First-principles data

Compound & Symmetry & System & Functional & Remark & Result & expt. \\
\hline
BaMg$_2$AgIn intermetallic & No. 107 & V$_\text{In}^{×}$, 45 atoms per supercell & DFT-r2SCAN & - & average outward displacement of the defect's nearest neighbors 0.058 angstrom; maximum change in position of a host atom 0.297 angstrom & - \\
CaCo4In6 & I-42m & (001) surface, 4.8 Å film & DFT-PBEsol & - & calculated electronic band gap 0.00 eV & - \\
ZrNbO$_4$ (zirconium niobium oxide) & No. 109 & - & SevenNet-0 (machine-learned potential) & - & polycrystalline shear modulus in the Voigt-Reuss-Hill approximation 59.52 GPa; modulus of elasticity (Hill average) 162.4 GPa; C$_{11}$ 346.5 GPa; C$_{12}$ 67.36 GPa; C$_{13}$ 164.5 GPa; C$_{33}$ 313.6 GPa & - \\
zinc-blende AlAs & - & Ir$_\text{Al}$, 1 out of 27 & DFT-r2SCAN & doubtful & net μ$_{spin}$ per cell 0.250 Bohr magnetons; largest single-site spin moment (m$_{max}$) 0.096 Bohr magnetons & - \\
NbVN$_2$ (niobium vanadium nitride) & No. 44 & (100) face, 5.7 Å thick & DFT-PBEsol & - & work function 4.02 eV & - \\
SnHgS$_2$ (tin mercury sulfide) & No. 156 & Br$_\text{S}$ (site 1 of 2), 1 out of 18 & DFT-r2SCAN & - & unit-cell parameter a 3.675 angstrom; cell parameter along the c axis 9.804 angstrom; mean distance between the dopant and its 3 nearest neighbours 2.893 angstrom; change in cell volume per atom 2.109 % & - \\
SrMg$_3$La$_2$ intermetallic & No. 123 & - & DFT-HSE06 & - & D(E) averaged from about 0.2 eV below to about 0.2 eV above E$_F$ 0.717 states/eV per atom & - \\
Ti4IrAu & P4/mmm & (101) surface, 11.6 Å film & DFT-r2SCAN & - & surface formation energy 2.28 J/m^2 & - \\
TaV2N & C2/m & - & MVS & - & D(E) averaged from about 0.2 eV below to about 0.2 eV above E$_F$ 0.512 states/eV per atom; mean Fermi velocity ⟨v$_F$⟩ 3.488 10⁵ m/s & - \\
Au$_3$In$_4$Sb$_2$ (gold indium antimonide) & No. 156 & V$_\text{Sb}^{×}$ (10-fold site), 36-atom cell, chemical potentials of the pure elements & r²SCAN+D4 & doubtful: it includes the strain energy of another functional's geometry & energy of formation 0.29 eV & - \\
CaNi$_4$Ga$_6$ intermetallic & No. 187 & - & DFT-PBEsol & - & C$_{33}$ 193.9 GPa; C$_{44}$ 52.57 GPa; Γ-point frequency of the computational cell's topmost phonon branch 246.8 cm-1; ν$_H$ 0.319; polycrystalline longitudinal sound velocity 5.042 km/s; transverse wave speed c$_T$ in a polycrystalline solid 2.600 km/s & - \\
Ge1 Li2 S4 Zn1 & No. 42 & - & DFT-r2SCAN & - & volume 19.7 Å³ per atom & Ge1 Li2 S4 Zn1 (Pc): volume = 19.84 Å³/atom (296 K, diffraction) \\